Crystal  Symmetry  observed  Theory  Remark  Result
orthorhombic Cs2AgF4  #64  -  DFT (r2SCAN)  -  a-axis lattice constant 14.311 angstrom; lattice constant b 6.449 angstrom; length of lattice vector c 6.448 angstrom
dhcp La  #194  volume 37.42 Å³/atom (diffraction)  optB86b-vdW  -  mean atomic volume 34.9 Å³/atom
smithsonite (ZnCO3)  -  -  r²SCAN+rVV10  -  energy of cohesion 5.21 eV per atom
α-MnAs  -  a = 3.71, c = 5.691 Å (NiAs type, 293 K)  AM05  -  a-axis lattice constant 3.568 angstrom; length of lattice vector c 5.294 angstrom
perovskite RbCoF3  -  -  RPBE  -  maximum phonon frequency at Γ with the non-analytical term correction 372 cm-1
rock salt CaSe  #225  smallest direct gap 4.9 eV (NaCl structure, 2 K, at X)  hybrid DFT (HSE06)  -  calculated direct band gap 4.05 eV
beta-FeB  #62  -  HSE06+D3  -  C33 369 GPa; C44 148 GPa; C66 164 GPa
chalcopyrite CuGaS2  -  band gap 2.4 eV  B3LYP  -  calculated direct band gap 2.18 eV
CdI2-type TiCl2  -  formation enthalpy -504.6 kJ/mol (298 K)  MACE-MPA-0 (a learned potential that was trained on PBE), at its own relaxed structure and not DFT's  -  ΔE_f -1.45 eV per atom
monoclinic Pb7O4(BO3)Br3  #15  volume 21.17 Å³/atom (293 K, diffraction)  revPBE  it relaxed far from the starting structure  mean atomic volume 25.2 Å³/atom
rutile ZnF2  P42/mnm  bulk modulus 105 GPa  DFT (r2SCAN)  -  bulk modulus B 117 GPa
LaRu4P12  Im-3  a = 8.056 Å  revPBE+D3  -  a-axis lattice constant 7.971 angstrom
orthorhombic SbSeI  #62  volume 31.15 Å³/atom (diffraction)  DFT-PBEsol  -  mean atomic volume 30.9 Å³/atom
GdSi  Pnma  volume 22.12 Å³/atom (diffraction)  PBE+D3  -  mean atomic volume 21.5 Å³/atom
Magnéli phase V4O7  -  -  rVV10  -  spin contribution to the V magnetic moment 1.25 μ_B
rock salt EuSe  -  formation enthalpy -450.4 kJ/mol (298 K)  revPBE  -  ΔE_f -1.98 eV per atom
A15 Cr3Ir  -  a = 4.685 Å (experimental value quoted from ICSD 102780)  RPBE  -  a-axis lattice constant 4.713 angstrom
rock salt RbI  #225  bulk modulus 10.6 GPa (rocksalt, 293 K)  r²SCANh  -  bulk modulus B 11 GPa
hexagonal Zr5Pb3  #193  volume 23.04 Å³/atom (diffraction)  PET-MAD (a learned potential that was trained on r²SCAN), at its own relaxed structure and not DFT's  -  mean atomic volume 23.6 Å³/atom
anti-ReO3 Cu3N  -  formation enthalpy 75 kJ/mol (298 K)  rev-vdW-DF2  -  ΔE_f 0.25 eV per atom
BaCuTeF  P4/nmm  -  r²SCAN+D4  -  mean atomic volume 22.7 Å³/atom
rock-salt NaBr  Fm-3m  zone-centre TO phonon 133 cm⁻¹ (table mostly at 300 K)  LAK  -  zone-centre transverse optical phonon frequency 144 cm-1
hexagonal Ni2P  #189  -  vdW-DF2  -  net magnetic moment μ 0.00 μB/atom
skutterudite RhSb3  -  volume 24.59 Å³/atom (diffraction)  PBE+D3  -  mean atomic volume 24.9 Å³/atom